Simulation summary

Task: estimate the r2SCAN result for Na$_2$AuH$_6$ in Fm$\bar{3}$m.
Answer: density 4.37 g/cm³, energy above competing phases 138 meV/atom, cohesive energy 2.21 eV/atom and states at Fermi level 0.13 per eV per atom

Q: What does TASK give for SrTe$_2$O$_6$ in P3?
A: The calculated band gap is 3.3 eV.

Q: What does r2SCAN give for Na2CaSiO4 in P213?
A: The volume is 13 Å³ per atom.
Experiment gives Na2CaSiO4 (P213) a volume of 13.08 Å³/atom (diffraction).

Task: estimate the r2SCAN result for Li2PtIn in F-43m.
Answer: net moment 0.0 μB per atom

Task: estimate the PBEsol result for Y2MgPd2 in P4/mbm.
Answer: volume 22 Å³ per atom

Task: estimate the HSE06+D3 result for Sr$_2$Pb$_2$TeBr$_6$ in Imm2.
Answer: calculated least direct gap 3.13 eV, density 5.96 g/cm³ and energy above competing phases 43 meV/atom

Task: estimate the r²SCAN+rVV10 result for CaCoSi in P4/nmm.
Answer: largest atomic moment 0.86 μB, magnetisation 0.00 T, size of the spin polarisation at Fermi level 0.0 % and lead of parallel spins over the best other order -25.9 meV per magnetic atom

Q: What does r²SCAN+U give for alpha-MnF$_4$?
A: The shear modulus is 19 GPa and the Young's modulus is 47 GPa.